Calculated properties

When SrAu$_{4}$In$_{2}$ [I4/mmm, No. 139] is calculated with N12, the formation energy is -0.4 eV/atom.
When Ag2CaSnO4 [P2/m] is calculated with SevenNet-l3i5 (machine-learned potential) (remark: without LO-TO splitting), the highest zone-center phonon is 500 cm-1.
We ran PBEsol on IrAlF$_{6}$ [R$\bar{3}$, No. 148] (remark: without LO-TO splitting) and found that its highest zone-center phonon is 661 cm-1.
When CaLaSe$_{2}$ [P4/mmm, No. 123] (biaxial ε$_{∥}$ = -0.75%, (001) plane) is calculated with LDA, the computed band gap is 0.0 eV.
When RbLiPtF6 [P-31m] is calculated with r²SCAN, the volume is 15 Å³/atom.
We ran N12 on Sc$_{4}$BSb$_{2}$ [I4/mmm, No. 139] (biaxial ε$_{∥}$ = -2%, (100) plane) and found that its volume is 20 Å³/atom.
We ran AM05 on Cs$_{2}$InSb [P2$_{1}$/m, No. 11] (remark: doubtful) and found that its electron effective mass is 0.60 m_e.
We ran r²SCAN on AgCd2GaO4 [Fmm2] and found that its volume is 15 Å³/atom.
When CoAg$_{3}$ [Pm$\bar{3}$m, No. 221] is calculated with HSE06 (remark: doubtful), the spin polarisation near the Fermi level is 3.58 %.
We ran PBEsol on Y$_{4}$AgAl$_{3}$ [Pmm2, No. 25] and found that its formation energy is -0.4 eV/atom.
When Mg3HfTi2Ag6 [Cmmm] (+2% uniaxial strain along [100]) is calculated with HSE06, the computed band gap is 0.0 eV.
When CdZrSi$_{2}$O$_{7}$ [C2, No. 5] is calculated with PBEsol, the electron effective mass is 0.53 m_e.
When CuCrTe$_{2}$ [R$\bar{3}$m, No. 166] (pressurized to 2 GPa) is calculated with PBEsol, the lattice constant a is 3.866 Å, the lattice constant c is 23.10 Å, the density is 6.179 g/cm³, the mean distance to the nearest neighbour is 2.467 Å, the shortest distance from Cu to its first shell of neighbours is 2.403 Å and the longest distance from Cu to its first shell of neighbours is 2.403 Å.
When BeMnS$_{2}$ [I$\bar{4}$2d, No. 122] (pressurized to 3 GPa) is calculated with PBEsol, the magnetic moment is 0.0 μB/atom.
We ran HSE06 on Mg$_{2}$Hg$_{3}$Se$_{5}$ [I$\bar{4}$m2, No. 119] (constrained to the Mg$_{2}$Hg$_{3}$S$_{5}$ lattice) and found that its computed smallest direct gap is 1.427 eV and its median energy of the optical transitions is 5.971 eV.
We ran LDA on WOs$_{2}$Ni [P4/mmm, No. 123] (constrained to the WFe$_{2}$Ni lattice) and found that its magnetic moment is 0.0 μB/atom.
When TiNb2Si2C5 [P3m1] is calculated with PET-OMat-S (machine-learned potential) (remark: without LO-TO splitting), the highest zone-center phonon is 750 cm-1.
We ran G0W0+BSE on AgC$_{6}$F$_{5}$ [Cmcm, No. 63] (+2.25% shear deformation between [001] and [100]) (remark: doubtful: the k-points may have missed a band edge, or a crossing of bands) and found that its binding energy of the lowest direct exciton is 1.361 eV.
We ran PBEsol on Zr$_{2}$W$_{3}$TiC$_{6}$ [P4mm, No. 99] (constrained to the Ta$_{2}$W$_{3}$TiC$_{6}$ lattice) and found that its density of states within about 0.4 eV of the Fermi level is 0.354 states/eV per atom.
When Ga$_{4}$Se$_{3}$S [Cm, No. 8] (Cm-ordered, unlike-pair fraction 44%) is calculated with HSE06+D3, the density is 4.681 g/cm³, the mean distance to the nearest neighbour is 2.395 Å, the lattice constant a is 12.87 Å, the lattice constant b is 7.434 Å, the lattice constant c is 8.411 Å and the β of the conventional cell is 105.0 °.
When C$_{4}$H$_{9}$NO$_{4}$Se [Pc, No. 7] (pressurized to 3 GPa) is calculated with rVV10, the hole mass (harmonic mean over directions) is 1.554 m_e.
When Fe$_{5}$Pb [Cmmm, No. 65] is calculated with PBEsol+DMFT, the largest lasting moment of a d shell in the paramagnet is 2.212 μB and the largest instantaneous moment of a d shell is 2.558 μB.
When Mn$_{3}$Co$_{4}$Sn [P4/mmm, No. 123] is calculated with PBEsol, the density of states within about 0.2 eV of the Fermi level is 0.664 states/eV per atom, the spin polarisation near the Fermi level is 95.20 % and the largest spin moment on one atom is 2.965 μB.
We ran rVV10 on C4H8N2O4 [C2/m] (at 8 GPa) and found that its volume is 8 Å³/atom. Experiment gives C4H8N2O4 (C2/m) at ambient pressure a volume of 9.35 Å³/atom (diffraction).
When V$_{3}$CoNi$_{3}$Si$_{5}$ [R3m, No. 160] is calculated with BEEF-vdW, the magnetic moment is 0.1 μB/atom.
When MnCo$_{4}$Ga$_{3}$ [Pmmm, No. 47] is calculated with r²SCAN (remark: doubtful), the magnetic moment is 0.6 μB/atom.
When Co$_{3}$GaAl$_{2}$In [C2/m, No. 12] (biaxial ε$_{∥}$ = -4.5%, (001) plane) is calculated with PBEsol, the lattice constant a is 5.528 Å, the lattice constant b is 7.882 Å, the lattice constant c is 4.922 Å, the density is 7.606 g/cm³, the mean distance to the nearest neighbour is 2.407 Å and the shortest distance from Ga to its first shell of neighbours is 2.407 Å.
When Al6Pd5Ni [Immm] is calculated with PBEsol+DMFT, the largest lasting moment of a d shell in the paramagnet is 0.046 μB, the largest instantaneous moment of a d shell is 0.918 μB and the mass enhancement of the quasiparticles is 1.035.
We ran r²SCAN on MnFePtNi5 [Amm2] and found that its magnetic moment is 1.4 μB/atom.
We ran MACE-MPA-0 (machine-learned potential) on Y$_{5}$Ti$_{3}$Sb$_{8}$ [R$\bar{3}$m, No. 166] (remark: without LO-TO splitting) and found that its highest zone-center phonon is 202 cm-1.
When Au$_{9}$In$_{3}$Bi$_{2}$Sb [R3, No. 146] (pressurized to 4 GPa) is calculated with r²SCAN, the volume is 22 Å³/atom.
When CaMnIrGe2 [I-4m2] is calculated with BLYP, the magnetic moment is 0.5 μB/atom.